Within r²SCAN, Co3Be2Al (P-3m1) is found to have an enthalpy of formation of -0.25 eV per atom.
strontium aluminum phosphide (Sr3AlP3) (P63/m, No. 176) was studied in r²SCAN, where its enthalpy of formation equals -1.19 eV per atom.
Hf4Si5Se (Cmcm, No. 63) was studied in r²SCAN, where its enthalpy of formation equals -0.83 eV per atom.
When Cu2GeS3 (Cc) is measured, the formation enthalpy is -213.7 kJ/mol (298 K, EMF with Cu4RbCl3I2 solid electrolyte). Within HSE06, Cu2GeS3 (Cmc21) is found to have an enthalpy of formation of -0.41 eV per atom.
GdYBi22Cu8O48 (P1) was studied in r²SCAN+U, where its enthalpy of formation equals -1.31 eV per atom.
Within r²SCAN, manganese arsenide (MnAs2) (Pnnm, No. 58) is found to have an enthalpy of formation of -0.28 eV per atom.
As measured, Mn3(AsO4)2 (phase not stated) has a formation enthalpy of -2366.3 kJ/mol (single crystal, 298.15 K). Within r²SCAN+U, Mn3(AsO4)2 (P21/c, No. 14) is found to have an enthalpy of formation of -1.81 eV per atom.
Within r²SCAN, platinum mercury selenide (Pt3Hg2Se) (I4/mmm, No. 139) is found to have an enthalpy of formation of -0.01 eV per atom.
Within r²SCAN, Cs3Zn3As2P (Cmcm, No. 63) is found to have an enthalpy of formation of -0.56 eV per atom.
the Na-Pd compound NaPd2 (Fd-3m, No. 227) was studied in r²SCAN, where its enthalpy of formation equals -0.18 eV per atom.
Experimentally, Pt3Sn (Pm-3m) has a formation enthalpy of -200 kJ/mol (give or take 0.022, at 298 K, by direct calorimetry). Within r²SCAN, L12 Pt3Sn is found to have an enthalpy of formation of -0.39 eV per atom.
Within r²SCAN, yttrium tungsten silicide (YWSi) (P4/nmm, No. 129) is found to have an enthalpy of formation of -0.49 eV per atom.